Simulation summary

Within r2SCAN meta-GGA, an AgYBaSe3(110) slab in Cmcm (4.0 Å film) is found to have a surface energy of 0.68 J/m2. an AgEuSeF(101) slab in P4/nmm (11.1 Å film) was studied in GGA-PBEsol, where its computed band gap equals 0.00 eV. In the lab, bulk AgEuSeF (P4/nmm) shows a band gap of 2.11 eV (powder, diffuse reflectance spectroscopy). Within PBEsol+SOC, boron-site nickel in AlCu2BSe4 in I-4 (1 in 4) (remark: doubtful: the moment doesn't fit the electron count, so bands are partly filled on this k-mesh) is found to have a net spin moment of the cell of 1.591 μB, a largest spin moment on one atom of 0.714 μB and a largest orbital moment on one atom, in size of 0.103 μB. a Tl3AsSe3(11-20) slab in R3m (14.7 Å film) was studied in r2SCAN meta-GGA, where its mean distance to the nearest neighbour equals 2.694 Å, its distance between the film's outermost nuclei equals 14.06 Å and its shortest distance between two atoms equals 2.369 Å.